Simulation summary

Formula & Symmetry & Case & Functional & Remark & Result & measured \\
\hline
CuMn₂V₃(PO₄)₆(11̄1) surface & P1 & - & r2SCAN & - & surface energy per unit area 0.70 J/m2 & - \\
CuCrRhSe₄ & Imma & - & r2SCAN & - & bulk elastic modulus 90 GPa & - \\
κ-Co3AlC & Pm-3m & - & r2SCAN & - & magnetic moment 0.57 μB per atom & - \\
Ti₂CuGa & P4/mmm & - & r2SCAN & - & bulk elastic modulus 130 GPa & - \\
Ba₂Bi₂O₂Te₃(201̄) surface & C2/m & - & r2SCAN+rVV10 & - & E_vac − E_VBM 5.13 eV & - \\
Mn5Co6Ga & Cmmm & - & r2SCAN & - & rigidity modulus 121 GPa; Young's modulus E 303 GPa & - \\
MgCo₂Si & P4/mmm & - & r2SCAN & - & bulk elastic modulus 142 GPa & - \\
columbite MnNb₂O₆(111) surface & - & - & r2SCAN & perhaps lowered by a distortion & surface energy per unit area 0.96 J/m2 & - \\
Sc3NiC4 & Immm & - & the RPA on formation and cohesion (on r2SCAN's orbitals) & - & cohesive energy in the random-phase approximation 6.08 eV/atom; formation energy from exact exchange plus RPA correlation (EXX+RPA) -0.519 eV/atom & - \\
LiScSi2O6 & C2/c & - & HSE06 & - & calculated band gap 7.08 eV & - \\
defect chalcopyrite MnGa₂Se₄ & - & - & r2SCAN & - & largest atom-resolved magnetic moment 4.30 μB; magnetic polarization J 0.00 T; magnetic energy difference ΔE = E_other − E_FM (lowest-energy other order) -8 meV per magnetic atom & ordered moment 4.8 μB (for Mn, neutron powder diffraction at 4.2 and 3 K) \\
Y₂SeS₂(010) surface & Immm & - & r2SCAN+rVV10 & - & surface energy per unit area 0.61 J/m2 & - \\
Pr₁₂Ni₆Tl(321) surface & Im3̄ & spin polarization neglected & r2SCAN & perhaps lowered by a distortion & surface energy per unit area 0.96 J/m2 & - \\
Mg₃Ru₂(310) surface & P4₁32 & - & r2SCAN & - & work function φ 3.83 eV & - \\
Mn₆CoRu & C2/m & - & r2SCAN & - & rigidity modulus 77 GPa; Young's modulus E 190 GPa & - \\
anti-K2NiF4-type Ba₄Sb₂O & - & - & diffusion Monte Carlo on cohesion (with LDA's fixed nodes, against r2SCAN) & - & ΔE_coh (DMC − DFT) -0.15 eV/atom & - \\